Computed values

compound & symmetry & system & functional & remark & result & observed \\
\hline
Cu1 Mg5 Rh1 & No. 123 & constrained to the Mg$_5$RhAg lattice & AM05 & - & single-crystal elastic constant C33 59.51 GPa; single-crystal elastic constant C44 33.59 GPa; ν$_{VRH}$ 0.286; longitudinal sound velocity v$_l$ (polycrystalline) 4.906 km s⁻¹; speed of sound (shear waves, polycrystal) 2.686 km s⁻¹; Debye temperature from elastic constants 330.1 K & - \\
Al1 Bi3 Ni12 & No. 123 & - & DFT (r2SCAN) & - & single-crystal elastic constant C33 223.3 GPa; single-crystal elastic constant C44 73.36 GPa; ν$_{VRH}$ 0.332; longitudinal sound velocity v$_l$ (polycrystalline) 4.802 km s⁻¹; speed of sound (shear waves, polycrystal) 2.411 km s⁻¹; Debye temperature from elastic constants 343.1 K & - \\
Mo1 Pd1 Te4 & No. 14 & - & SevenNet-0 (machine-learned potential) & - & bulk modulus 66 GPa & - \\
As1 Cu1 Se1 Te1 & No. 160 & - & mBEEF & - & formation energy 0.00 eV per atom & - \\
Cr2 Hf1 N1 & No. 71 & - & DFT (r2SCAN) & - & volume 13.5 A^3/atom & - \\
VTiTaGe3 & Imm2 & at 15 GPa & MACE-MPA-0 (machine-learned potential) & - & volume 15.4 A^3/atom & - \\
orthorhombic SiSe$_2$ & - & biaxially strained by -3% in the (001) plane & r2SCAN+D3(BJ) & without LO-TO splitting & maximum zone-center phonon frequency (no LO-TO splitting) 507 cm⁻¹ & unstrained SiSe2 (bulk chain structure of edge-sharing tetrahedra, Ibam): highest zone-centre phonon = 515 cm⁻¹ (Raman) \\
Ga1 P1 Rb1 & No. 12 & - & DFT (PBEsol) & - & speed of sound (shear waves, polycrystal) 2.216 km s⁻¹; Debye temperature from elastic constants 250.3 K & - \\
Au1 Bi1 In2 Se2 & No. 119 & - & PET-MAD-S 1.6 (machine-learned potential) & - & formation energy -0.22 eV per atom & - \\
Mo3 Se7 Te1 V1 & No. 156 & - & rev-vdW-DF2 & - & formation energy -0.63 eV per atom & - \\
BaSrLaBiO6 & Cm & on the lattice of BaSrLaTaO6 & DFT (r2SCAN) & - & theoretical electronic band gap 2.68 eV & - \\
CsK2RhO2 & I4/mmm & +1% biaxial strain in the (001) plane & DFT (PBEsol) & - & largest local magnetic moment (spin contribution) 1.296 μB; strain energy 0.611 meV atom⁻¹; mean biaxial stress (tension positive) 0.483 GPa & - \\
Cu2TiF6 & P-31m & - & DFT (PBEsol) & - & volume 11.7 A^3/atom & - \\
V2Sn & I4/mmm & +3% biaxial strain in the (001) plane & PET-MAD-S 1.6 (machine-learned potential) & - & volume 16.3 A^3/atom & - \\
Mg2 Pb5 Se2 Te5 & No. 160 & - & PET-OMat-S (machine-learned potential) & - & formation energy -0.48 eV per atom & - \\
Cu2 Mn1 Pt1 & No. 123 & under 2.5 GPa & DFT (r2SCAN) & - & magnetic moment 1.17 Bohr magnetons per atom & - \\
K1 O3 Ru1 & No. 221 & - & DFT (PBEsol) & - & formation energy -1.28 eV per atom & - \\
Bi2 Li3 Sc1 & No. 164 & - & DFT (PBEsol) & - & DOS within ~0.2 eV of E$_F$ 0.167 states/eV per atom & - \\
Li1 Se8 & No. 8 & - & MACE-MPA-0 (machine-learned potential) & doubtful: it relaxed to a cell whose proportions differ from the given one's by over 8%; without LO-TO splitting & maximum zone-center phonon frequency (no LO-TO splitting) 315 cm⁻¹ & - \\
Ge2 Li1 P3 & No. 9 & - & PET-MAD-S 1.6 (machine-learned potential) & - & arithmetic mean of the Voigt and Reuss shear moduli 29.85 GPa; Hill Young's modulus E$_H$ 75.98 GPa; ν$_{VRH}$ 0.273; longitudinal sound velocity v$_l$ (polycrystalline) 5.358 km s⁻¹; speed of sound (shear waves, polycrystal) 2.994 km s⁻¹; Debye temperature from elastic constants 363.3 K & - \\
KNCO & R3m & - & DFT (PBEsol) & - & volume 19.7 A^3/atom & - \\
Al1 Fe3 & No. 225 & -2.4% uniaxial deformation along [111] & DFT (r2SCAN) & - & magnetic moment 1.84 Bohr magnetons per atom & unstrained Al1 Fe3 (Fm-3m): saturation moment per atom = 1.3 μB \\
C6Br4S4 & P21/c & - & r2SCAN+D3(BJ) & - & effective mass of electrons 1.65 m0 & - \\
F3 Pu1 & No. 176 & - & SevenNet-0 (machine-learned potential) & - & arithmetic mean of the Voigt and Reuss shear moduli 19.25 GPa; Hill Young's modulus E$_H$ 51.23 GPa; single-crystal elastic constant C11 59.63 GPa; single-crystal elastic constant C12 39.41 GPa; single-crystal elastic constant C13 38.20 GPa; single-crystal elastic constant C33 124.9 GPa & - \\